{"compound": "LiZnP", "space_group": "Cmc21", "observed": "LiZnP (F-43m): volume = 16.08 Å³/atom (diffraction)", "method": "r2SCAN+D3(BJ)-ATM", "atomic volume [Å^3/atom]": 14.7}
{"compound": "Ga2SbAs", "space_group": "P3m1", "system": "3 + 3 superlattice", "method": "PBEsol", "atomic volume [Å^3/atom]": 25.6}